- ZrV2C (Cmcm): r2SCAN heat of formation -0.39 eV per atom
- Ba6Sr5CaMg4 (C2/m), (010) plane strained biaxially by +2%: PBEsol cell volume per atom 46.4 Å³/atom
- B2 NiMn (Pm-3m), -2% uniaxial strain along [001]: PET-OMat-S (machine-learned potential) elastic strain energy 0.836 meV per atom, applied uniaxial stress (σ > 0 for tension) -1.198 GPa
- C7H3IN4 (P21): optB86b-vdW calculated energy gap 2.58 eV
- Na5NpO6 (C2/m), (100) plane strained biaxially by +1.5%: r2SCAN (remark: without LO-TO splitting) highest Γ-point phonon frequency 680 cm^-1
- CsScS2 (P63/mmc), at 0.5 GPa: PBEsol calculated smallest direct gap 2.465 eV
- OsCl4 (Cmmm), (001) plane strained biaxially by +1%: rev-vdW-DF2 magnetic moment per atom 0.00 μB/atom
- CuNbO3 (C2/m), +3% uniaxial deformation along [100]: SevenNet-0 (machine-learned potential) cell volume per atom 14.8 Å³/atom [measured: unstrained CuNbO3 (C2/m): volume 13.54 Å³/atom (diffraction)]
- MgLi2PbS4 (I-42m): r2SCAN bulk elastic modulus 39 GPa
- Hg2Be3SSe4 (R3m): HSE06 calculated smallest direct gap 1.039 eV
- As2S3 (P-1), +1.5% uniaxial strain along [010]: HSE06+D3 d_max from S to its first coordination shell 2.264 Å, mean ε_trans -0.350 %
- C28H18N6 (P-1): ωB97X calculated smallest direct gap 4.706 eV